Computed values

trigonal Al2PAs [P3m1, no. 156], +3.6% biaxial strain parallel to (0001) by GFN1-xTB (tight binding) => average volume per atom 22.6 Å³/atom
tetragonal Ta2NaKS6 [P4/mmm, no. 123], at 4 gigapascals by PET-OMat-S (machine-learned potential) => average volume per atom 21.8 Å³/atom
orthorhombic CrZr5N6 [Pmmm, no. 47] by DFT-PBEsol => average volume per atom 11.3 Å³/atom
orthorhombic InB2AlP4 [Amm2, no. 38], under uniaxial strain of -1% in the [001] direction by DFT-PBEsol => average volume per atom 16.5 Å³/atom
YInN2 [P4/nmm] by PET-OMAD-S (machine-learned potential) => average volume per atom 13.5 Å³/atom
C49-TiSi2, under uniaxial strain of -1.5% in the [010] direction by DFT-PBEsol => average volume per atom 13.8 Å³/atom; vs measured: unstrained TiSi2 (Fddd): volume = 14.14 Å³/atom (diffraction)
cubic Zn2KRbF6 [Fm-3m, no. 225] by SevenNet-l3i5 (machine-learned potential) => average volume per atom 14.4 Å³/atom
MnFe4 [R-3m] by DFT-PBEsol (remark: doubtful) => average volume per atom 9.9 Å³/atom